At the r2SCAN+rVV10 level, RuGa2 (space group Fddd) shows an energy required to separate the solid into free neutral atoms of 4.71 eV per atom.
At the r2SCAN meta-GGA level, indium(III) bromide (space group C2/m, #12) shows a computed minimum direct band gap of 3.26 eV.
According to r2SCAN meta-GGA, Ag₇PbP₃S₁₂ (space group P2₁/c, #14) has a ΔEf of -0.3 eV per atom.
According to HSEsol, hexagonal Mn3Ge (space group P63/mmc) has a cell volume per atom of 15 Å3/atom.
As measured, Cd2GeO4 (Pnma) has a band gap of 3.15 eV (indirect). According to DD-RSH-CAM with spin-orbit coupling, olivine-type cadmium orthogermanate (using the r²SCAN-relaxed structure) has a computed band gap Eg of 4.3 eV.
Experimentally, MnTe2 (Pa-3) has a = 6.951 Å (pyrite). According to optB86b-vdW, pyrite-type MnTe2 (space group Pa-3) has an a of 6.533 Å.
According to LC-ωPBE, CeWO₄Cl (space group Pc, #7) (based on the r²SCAN + U crystal structure) has a computed band gap Eg of 8.7 eV.
When HfRh3 (Pm-3m) is measured, the volume is 14.96 Å³/atom (diffraction). According to HSE06 hybrid DFT, HfRh3 (space group Pm-3m) has a cell volume per atom of 15 Å3/atom.
In the lab, Sb2S3 (Pnma) shows an electronic permittivity of 9.5 (along c, 320 K, infrared reflectance). At the revPBE level, stibnite antimony trisulfide (space group Pnma, #62) (remark: it relaxed far from the starting structure) shows a high-frequency dielectric constant ε∞ of 7.00.
As measured, YMnO3 (P63cm) has an ordered moment of 3.5 μB (hexagonal YMnO3 type, for Mn, neutron diffraction). According to PBE0, yttrium manganite (space group P6₃cm, #185) has a spin moment at the Mn site of 3.24 Bohr magnetons.
At the r2SCAN+D4 level, alpha-TiAu shows a ΔEf of -0.5 eV per atom.
At the HSE06 hybrid DFT level, Co2SiO4 (space group Pnma) shows a computed minimum direct band gap of 4.24 eV.
In experiments on K2Mg(CO3)2 (R-3m), the bulk modulus is 57 GPa (single crystal, synchrotron single-crystal XRD in a diamond-anvil cell). According to SCAN, Reuss's bound, as under hydrostatic pressure, potassium magnesium carbonate (space group R3̄m, #166) has a bulk modulus of 59 GPa.
When Fe3Ga (Fm-3m) is measured, the ordered moment is 1.7 μB (for Fe). At the r2SCAN+D4 level, D03 Fe₃Ga (space group Fm3̄m, #225) shows a spin moment at the Fe site of 2.69 Bohr magnetons.
In experiments on CrF3 (R-3c), a = 4.986, c = 13.214 Å (time-of-flight neutron powder diffraction). At the r2SCAN meta-GGA level, chromium(III) fluoride (space group R3̄c, #167) shows an a of 4.959 Å and a cell parameter along the c axis of 13.245 Å.
In the lab, I (Cmce) shows a cohesive energy of 1.11 eV per atom (0 K). At the r2SCAN+rVV10 level, orthorhombic iodine shows an energy required to separate the solid into free neutral atoms of 1.45 eV per atom.
At the optB88-vdW level, tetragonal scheelite bismuth vanadate shows a ΔEf of -2.2 eV per atom.
According to HSEsol, hexagonal Sc3In (space group P63/mmc) has a ΔEf of -0.4 eV per atom.
Experimentally, BaSO4 (Pnma) has a cohesive energy of 2929 kJ/mol (298 K, enthalpy of atomisation at 298.15 K). According to RPA, barium sulfate (space group Pnma, #62) (using the r²SCAN-relaxed structure) has an energy required to separate the solid into free neutral atoms of 4.83 eV per atom.
Measurements on Sc5Pb3 (P63/mcm) find a volume of 23.90 Å³/atom (diffraction). At the MACE-MPA-0 (a learned potential that was trained on PBE), at its own relaxed structure and not DFT's level, Sc₅Pb₃ (space group P6₃/mcm, #193) shows a cell volume per atom of 25 Å3/atom.
According to BLYP, L12 LuPt3 (space group Pm-3m) has a magnetic moment per atom of 0.0 μB per atom.
As measured, PbHfO3 (Pbam) has a static permittivity of 390 (300 K, at 100 kHz). According to HSE06 hybrid DFT, lead hafnate (space group Pbam, #55) has a total (electronic + ionic) dielectric constant of 100.
When MgTiO3 (R-3) is measured, the formation enthalpy is -1572.6 kJ/mol, or -3.2597 eV/atom (298.15 K, solution calorimetry). At the r2SCAN0 level, ilmenite magnesium titanate shows a ΔEf of -3.3 eV per atom.
According to revPBE, chalcopyrite zinc silicon arsenide has a cell volume per atom of 23 Å3/atom.
When Be2C (Fm-3m) is measured, the Young's modulus is 344 GPa (ceramic, 298 K, hot pressed, 92% dense, 90-96% pure, flexure) and the Poisson's ratio is 0.1 (ceramic, 298 K, hot pressed, 92% dense, 90-96% pure). At the optB86b-vdW level, beryllium carbide (space group Fm3̄m, #225) shows an isotropic shear modulus of 233 GPa, an orientation-averaged Young's modulus of 506 GPa, a polycrystalline Poisson's ratio ν of 0.0844, a C11 of 575 GPa, a C12 of 16.7 GPa and a C13 of 16.7 GPa.
When ScB2 (P6/mmm) is measured, the Young's modulus is 480 GPa (experiment quoted from Levchenko et al.). At the r2SCAN+rVV10 level, AlB2-type ScB2 (space group P6/mmm) shows an isotropic shear modulus of 206 GPa, an orientation-averaged Young's modulus of 460 GPa, a polycrystalline Poisson's ratio ν of 0.114, a C11 of 518 GPa, a C12 of 46.8 GPa and a C13 of 66.0 GPa.
As measured, K2FeGe3Se8 (P21) has a band gap of 1.95 eV (monoclinic). At the r2SCAN0 level, K2FeGe3Se8 (space group P21) shows a computed band gap Eg of 3.3 eV.
According to an optimally tuned hybrid with spin-orbit coupling, KAg₂SbS₄ (space group I4̄2m, #121) (after r2SCAN+rVV10 structural relaxation) has a computed band gap Eg of 1.7 eV.
When Ti2CS (P63/mmc) is measured, the volume is 12.49 Å³/atom (diffraction). At the vdW-DF2 level, Ti2CS (space group P63/mmc) shows a cell volume per atom of 13 Å3/atom.
As measured, Na2SO4 (Fddd) has a refractive index of 1.477 (at 589 nm, 293 K) and a size of the birefringence of 0.015 (thenardite, single crystal, at 589 nm). At the r2SCAN with independent particles and HSE06's gap, at 589 nm level, sodium sulfate-V (using the r²SCAN-relaxed structure) shows a refractive index (RI) of 1.52 and a n_max − n_min of 0.0125.
Experiment gives Sn (Fd-3m) a = 6.48 Å (α). According to HSEsol, alpha-Sn (space group Fd-3m) has an a of 6.486 Å.
Measurements on SrBi2Nb2O9 (Cmc21) find a band gap of 3.43 eV (orthorhombic). According to optB86b-vdW, Aurivillius-phase strontium bismuth niobate (space group Cmc2₁, #36) has a computed minimum direct band gap of 2.41 eV.